| crystal | space group | functional | result | experiment |
|---|---|---|---|---|
| In1 Mg2 Sn3 | Cmmm, no. 65 | r2SCAN meta-GGA | DOS at EF with SOC 0.42 per eV per atom | - |
| AgCrS2 | R3m | r2SCAN meta-GGA | Ag-site Vzz -11.3 ×10²¹ V/m²; η of the EFG at Ag 0.00; Cr-site Vzz 1.05 ×10²¹ V/m²; η of the EFG at Cr 0.00; size of the Cr NMR quadrupolar coupling CQ 3.83 MHz; highest ν_NQR(Cr) 1.91 MHz | - |
| Ce2SF4 | R-3m | HSE06 hybrid DFT | calculated bandgap energy 4.11 eV | - |
| KNa2PtO2 | Pnnm | r2SCAN meta-GGA | VB1–VB2 splitting in the spin channel of the VBM 0.25 eV | - |
| Cu1 Ni1 Pt2 Sc2 | Ibam, no. 72 | r2SCAN meta-GGA | size of the Ni NMR quadrupolar coupling CQ 2.97 MHz; highest ν_NQR(Ni) 1.57 MHz; Cu-site Vzz -0.53 ×10²¹ V/m²; η of the EFG at Cu 0.88; size of the Cu NMR quadrupolar coupling CQ 2.81 MHz; highest ν_NQR(Cu) 1.58 MHz | - |
| Co1 Fe1 Rh1 Se4 | P4₁22, no. 91 | r2SCAN meta-GGA | largest spin magnetic moment in an atom-centered sphere 3.12 μB; average spin splitting within 1 eV below the valence band maximum 0.045 eV; avg. spin splitting (CBM to CBM + 1 eV) 0.036 eV; E(best non-AM order) − E(best AM order) 12 meV per magnetic atom | - |
| Li2CaMnCl6 | R3 | r2SCAN+U | total magnetic moment per atom 0.50 μB/atom | - |
| Ti5As2S | Pbam | r2SCAN meta-GGA | NN Ti–S separation 2.31 angstrom; NN Ti–As separation 2.58 angstrom | - |
| MgWO4 | Pbcn | HSE06 hybrid DFT | calculated bandgap energy 4.44 eV | MgWO4 (wolframite, monoclinic, P2/c): band gap 4.06 eV |
| C1 Ga2 Hf4 N1 | P3̄m1, no. 164 | r2SCAN meta-GGA | n(Hf 5d) per atom summed over filled states 2.8; hafnium 5d band centre (filled states only, Fermi level at zero) -3.03 eV; n(Ga 4s) per atom summed over filled states 1.2; gallium 4s band centre (filled states only, Fermi level at zero) -6.26 eV; n(Ga 4p) per atom summed over filled states 2.2; gallium 4p band centre (filled states only, Fermi level at zero) -2.56 eV | - |
| Ag1 Au4 Ba1 Mg2 | R3̄m, no. 166 | r2SCAN meta-GGA | shear modulus 17.6 GPa; E 48.1 GPa; transverse contraction ratio 0.37; D_calc 9.99 g/cm3; K 60.0 GPa; universal elastic anisotropy index 3.3 | - |
| Co2 Cr8 Cu1 Fe1 S16 | R3m, no. 160 | r2SCAN meta-GGA | m* of holes parallel to the (001) plane 0.64 mₑ; hole eff. mass (c direction) 1.2 mₑ | - |